## cobalt triphosphide in No. 204
DFT-r2SCAN results
remark: doubtful
electronic density of states near the Fermi level (within about 0.4 eV): 0.033 states/eV per atom

## YAgMg in No. 157, neutral Mg-site vacancy (9-fold site), 27 atoms per supercell
r²SCAN+D3(BJ)-ATM results
electronic density of states near the Fermi level (within about 0.4 eV): 0.841 states/eV per atom

## Ti2Rh in No. 140, Ag-for-Rh substitution, dopant: Ag, 12.5%
DFT (LDA) results
electronic density of states near the Fermi level (within about 0.4 eV): 1.543 states/eV per atom

## LaIrGe3 in I4mm, Ga substituting for Ge (4-fold site), 6.67% Ga
DFT-r2SCAN results
electronic density of states near the Fermi level (within about 0.4 eV): 0.293 states/eV per atom

## TaSnTe2Se2, isolated sheet
DFT-PBE results
remark: doubtful
electronic density of states near the Fermi level (within about 0.4 eV): 0.448 states/eV per atom

## Mg2PdAg in P4/mmm, Li substituting for Ag, 1 in 8
DFT-PBEsol results
electronic density of states near the Fermi level (within about 0.4 eV): 0.357 states/eV per atom

## NbSiC2 in P3m1, Bi substituting for Si (site 2 of 3), 16.7% Bi
vdW-DF-cx results
electronic density of states near the Fermi level (within about 0.4 eV): 0.300 states/eV per atom

## LaPb3 in No. 123, neutral interstitial H atom, +1% biaxial strain in the (001) plane, 32-atom supercell
DFT (LDA) results
electronic density of states near the Fermi level (within about 0.4 eV): 0.613 states/eV per atom

## KBi2 in No. 141, Sr-for-K substitution, 25% Sr doping, +3.6% biaxial strain in the (001) plane
DFT-PBEsol results
remark: doubtful
electronic density of states near the Fermi level (within about 0.4 eV): 0.451 states/eV per atom

## Hf2WTiO8 in No. 65
DFT-PBE results
remark: doubtful
electronic density of states near the Fermi level (within about 0.4 eV): 0.512 states/eV per atom

## HfZrS2Te2 in No. 6
DFT (LDA) results
electronic density of states near the Fermi level (within about 0.4 eV): 0.197 states/eV per atom

## NbW3Te2S2Se4, isolated sheet
DFT-r2SCAN results
electronic density of states near the Fermi level (within about 0.4 eV): 0.421 states/eV per atom
ΔE_mix vs. isostructural 2D NbW3S4Se4 and 2D NbW3Te4Se4: 8.828 meV/atom

## MoReS4 in No. 51
DFT-r2SCAN results
electronic density of states near the Fermi level (within about 0.4 eV): 0.400 states/eV per atom

## TiHfCN in No. 160
DFT-PBE results
electronic density of states near the Fermi level (within about 0.4 eV): 0.300 states/eV per atom

## TiNbSi4 in Amm2, neutral Ti vacancy, 30-atom cell
rev-vdW-DF2 results
electronic density of states near the Fermi level (within about 0.4 eV): 0.315 states/eV per atom

## RhCu3 in Cmmm
revTPSS results
electronic density of states near the Fermi level (within about 0.4 eV): 0.664 states/eV per atom

## TiPt3SSe7 in No. 6
PBE+D3(BJ) results
electronic density of states near the Fermi level (within about 0.4 eV): 0.259 states/eV per atom

## CaCu5-type LaCu5 in No. 191
DFT-PBE results
electronic density of states near the Fermi level (within about 0.4 eV): 0.619 states/eV per atom

## germanium carbide in No. 5
DFT-PBE results
electronic density of states near the Fermi level (within about 0.4 eV): 0.284 states/eV per atom

## Pt3TeSSe4 in No. 8, neutral Te antisite on the Pt site (next to 2 S and 4 Se), 27 atoms per supercell
rev-vdW-DF2 results
electronic density of states near the Fermi level (within about 0.4 eV): 0.316 states/eV per atom

## ScNbB2 in No. 26, neutral Sc antisite on the Nb site, 32 atoms per supercell
DFT-PBEsol results
electronic density of states near the Fermi level (within about 0.4 eV): 0.542 states/eV per atom

## Ru2O3 in C2/c, F substituting for O (site 2 of 2), 16.7% F
DFT-PBE results
electronic density of states near the Fermi level (within about 0.4 eV): 0.608 states/eV per atom

## NbMo3S8 in No. 25
GFN1-xTB (tight binding) results
electronic density of states near the Fermi level (within about 0.4 eV): 0.310 states/eV per atom

## HfRu2IrO8 in No. 71, As-for-O substitution (next to 1 Hf and 2 Ru), 1 out of 16
DFT-r2SCAN results
electronic density of states near the Fermi level (within about 0.4 eV): 0.509 states/eV per atom

## rock-salt hafnium mononitride, C-for-N substitution, 1 out of 16
WC results
electronic density of states near the Fermi level (within about 0.4 eV): 0.279 states/eV per atom

## Ti3NbAl2C2 in No. 156
DFT-PBE results
electronic density of states near the Fermi level (within about 0.4 eV): 0.382 states/eV per atom

## ScNbAlGaSb2 in No. 8
DFT-PBEsol results
electronic density of states near the Fermi level (within about 0.4 eV): 0.427 states/eV per atom
excess enthalpy over a mechanical mixture of Amm2 ScNbGa2Sb2 and Amm2 ScNbAl2Sb2: 2.516 meV/atom

## fluorite-type nickel disilicide, neutral Si antisite on the Ni site, 24 atoms per supercell
LAK results
electronic density of states near the Fermi level (within about 0.4 eV): 0.245 states/eV per atom

## HfTiGe2Si2 in No. 22, neutral Si-site vacancy, 36 atoms per supercell
DFT-PBEsol results
electronic density of states near the Fermi level (within about 0.4 eV): 0.441 states/eV per atom

## Janus PtSSe in No. 156, Cl-for-S substitution, dopant: Cl, 11.1%
PBE+D3(BJ) results
electronic density of states near the Fermi level (within about 0.4 eV): 0.255 states/eV per atom

## PtNi3Ge2Si2 in Amm2
DFT-PBEsol results
electronic density of states near the Fermi level (within about 0.4 eV): 0.305 states/eV per atom

## FeCu in No. 123
DFT (LDA) results
electronic density of states near the Fermi level (within about 0.4 eV): 0.879 states/eV per atom
spin polarization P close to the Fermi level: -42.88 %
maximum local spin moment: 2.243 μB
measured: Fe0.5Cu0.5 (alloy, Fm-3m): ordered moment = 2.35 μB (for Fe, low-temperature saturation magnetization)